Sc6GaN7 [R-3m] | PET-OMAD-S (machine-learned potential) (remark: without LO-TO splitting) | maximum zone-center phonon frequency (no LO-TO splitting): 657 cm-1
orthorhombic MoW5 [Cmmm, No. 65], ε_[100] = -2%, uniaxial | DFT (PBE) | maximum first-shell Mo–neighbour separation r_max: 2.752 angstrom | mean strain normal to the load axis: 0.576 %
Na2YS2F [Cmmm] | DFT (PBEsol) | formation energy from the elements: -2.0 eV per atom
tetragonal GaPO4 [I-4, No. 82] | PET-OMAD-S (machine-learned potential) | volume per atom: 15 Å3/atom; vs experiment: GaPO4 (P3121): volume 12.74 Å³/atom (293 K, diffraction)
Li4AuCuSb2 [R3m] | DFT (PBEsol) | second-order elastic constant C44: 23.88 GPa
InGaAlP3 [Cm] | PBE0@PBE | calculated E_g (direct): 2.917 eV
orthorhombic Re2YSiC [Cmcm, No. 63] | DFT (PBE) | maximum first-shell Re–neighbour separation r_max: 1.943 angstrom
Y2ScBN4 [P2/m] | DFT (PBEsol) (remark: without LO-TO splitting) | maximum zone-center phonon frequency (no LO-TO splitting): 693 cm-1